RuPt2P6 [P-31m] / r²SCAN / shear modulus of elasticity 74 GPa / Young's modulus 195 GPa
LiCrO2 [Fd-3m] / r2SCAN+U / maximum atomic magnetic moment μ_max 2.41 Bohr magnetons / saturation magnetisation μ_0M_s 0.00 T / min(E_non-FM) − E_FM -45 meV per magnetic atom [lab value: LiCrO2 (R-3m): ordered moment 2.68 μB (for Cr, neutron diffraction)]
sulvanite-type Cu3NbTe4, temperature: 600, bands: hse06, carriers: electrons, doping: 19 / strained cells' stresses (r2SCAN) / input longitudinal modulus for the AMSET calculation 65 GPa
HfN2 [Pa-3] / r²SCAN / mass density 10.26 g/cc / energy relative to competing phases 511 meV per atom / crystal binding energy relative to isolated atoms 6.26 eV per atom
CuAu-ordered In0.5Ga0.5P [P-4m2] / ensemble Monte Carlo (on r2SCAN's valleys corrected by HSE06) / electron drift velocity under an applied field of 100 kV/cm 0.97 10⁷ cm/s
Hf6O [R-3], (2-1-13) surface / r²SCAN / specific surface energy 2.13 J m⁻²
Cs3GaS3 [P21/c], temperature: 300 / Boltzmann equation in PET-MAD, on a structure that the potential relaxed and DFT didn't / MLIP-predicted mean relative line width of the phonon modes at 300 K from the Peierls-Boltzmann equation 8.65 %
Ga5As5H5IBr4 [Pmn21] / r2SCAN+rVV10 / net magnetization 0.00 μB/atom